Computed values

r2SCAN predicts that monoclinic PbGd₈O₁₃ [C2/m, No. 12] (remark: the magnetic order is undecided) has a maximum local magnetic moment of 6.85 μ_B, a μ0M of 0.17 T and an energy of the lowest non-ferromagnetic order relative to the ferromagnetic state of -4 meV per magnetic atom. r2SCAN+U predicts that monoclinic CuIn₁₁W₁₂O₄₈ [C2/m, No. 12] (remark: the magnetic order is undecided) has a maximum local magnetic moment of 0.63 μ_B and a μ0M of 0.13 T. r2SCAN+rVV10 predicts that monoclinic Ba₇LaCoFe₃S₁₆ [Pm, No. 6] has a maximum local magnetic moment of 3.30 μ_B, a μ0M of 0.05 T, a spin polarization ratio at the Fermi energy (absolute value) of 36 % and an energy of the lowest non-ferromagnetic order relative to the ferromagnetic state of -36 meV per magnetic atom. r2SCAN gives rhombohedral Gd₂NH [R-3m, No. 166] a maximum local magnetic moment of 7.12 μ_B, a μ0M of 0.06 T, a spin polarization ratio at the Fermi energy (absolute value) of 16 % and an energy of the lowest non-ferromagnetic order relative to the ferromagnetic state of -12 meV per magnetic atom. r2SCAN gives Th5Pt2In4 [Pbam] (remark: the magnetic order is undecided) a maximum local magnetic moment of 0.14 μ_B, a μ0M of 0.02 T and a spin polarization ratio at the Fermi energy (absolute value) of 6 %. r2SCAN+U+rVV10 predicts that Cu4O3 [I41/amd] has a maximum local magnetic moment of 0.64 μ_B, a μ0M of 0.00 T and an energy of the lowest non-ferromagnetic order relative to the ferromagnetic state of -19 meV per magnetic atom. As measured, it has an ordered moment of 0.46 μB (single crystal, for Cu, single-crystal neutron diffraction). r2SCAN gives LiZn5Ti12O30 [Amm2] (remark: the magnetic order is undecided) a maximum local magnetic moment of 0.08 μ_B, a μ0M of 0.02 T, a spin polarization ratio at the Fermi energy (absolute value) of 85 % and an energy of the lowest non-ferromagnetic order relative to the ferromagnetic state of 3 meV per magnetic atom. r2SCAN+rVV10 gives trigonal K₂Ca₅S₂ [P-3m1, No. 164] a maximum local magnetic moment of 0.11 μ_B, a μ0M of 0.02 T, a spin polarization ratio at the Fermi energy (absolute value) of 11 % and an energy of the lowest non-ferromagnetic order relative to the ferromagnetic state of 11 meV per magnetic atom. r2SCAN+U predicts that triclinic Ni₁₇Rh₂O₂₀ [P-1, No. 2] has a maximum local magnetic moment of 1.67 μ_B, a μ0M of 0.00 T and an energy of the lowest non-ferromagnetic order relative to the ferromagnetic state of -87 meV per magnetic atom. r2SCAN+U+rVV10 predicts that kusachiite (copper bismuthate) has a maximum local magnetic moment of 0.65 μ_B, a μ0M of 0.00 T and an energy of the lowest non-ferromagnetic order relative to the ferromagnetic state of -8 meV per magnetic atom. In the lab, it shows an ordered moment of 0.85 μB (for Cu, by neutron diffraction). r2SCAN+U predicts that cubic Co₄B₆O₁₃ [I-43m, No. 217] has a maximum local magnetic moment of 2.52 μ_B, a μ0M of 0.00 T and an energy of the lowest non-ferromagnetic order relative to the ferromagnetic state of -13 meV per magnetic atom. r2SCAN+U gives orthorhombic nickel tellurite (NiTeO₃) [Pbca, No. 61] a maximum local magnetic moment of 1.68 μ_B, a μ0M of 0.00 T and an energy of the lowest non-ferromagnetic order relative to the ferromagnetic state of -11 meV per magnetic atom. When NiTeO3 (Pnma) is measured, the ordered moment is 1.88 μB (for Ni, along b, 2.5 K, neutron powder diffraction). r2SCAN gives orthorhombic titanium monoxide (TiO) [Pmmn, No. 59] (remark: the magnetic order is undecided) a maximum local magnetic moment of 0.22 μ_B, a μ0M of 0.00 T, a spin polarization ratio at the Fermi energy (absolute value) of 0.00 % and an energy of the lowest non-ferromagnetic order relative to the ferromagnetic state of -3.4 meV per magnetic atom. r2SCAN predicts that cubic CoNiBeAl [F-43m, No. 216] has a maximum local magnetic moment of 0.97 μ_B, a μ0M of 0.00 T, a spin polarization ratio at the Fermi energy (absolute value) of 0.00 % and an energy of the lowest non-ferromagnetic order relative to the ferromagnetic state of -70 meV per magnetic atom. r2SCAN predicts that rhombohedral Co₁₈Ni₁₄IrCu₁₁ [R3m, No. 160] (remark: the magnetic order is undecided) has a maximum local magnetic moment of 2.01 μ_B, a μ0M of 1.04 T, a spin polarization ratio at the Fermi energy (absolute value) of 56 % and an energy of the lowest non-ferromagnetic order relative to the ferromagnetic state of 0.0 meV per magnetic atom. r2SCAN+rVV10 gives hexagonal EuHg₇P₁₆ [P-6m2, No. 187] (remark: the magnetic order is undecided) a maximum local magnetic moment of 6.93 μ_B, a μ0M of 0.17 T, a spin polarization ratio at the Fermi energy (absolute value) of 5 % and an energy of the lowest non-ferromagnetic order relative to the ferromagnetic state of -1 meV per magnetic atom.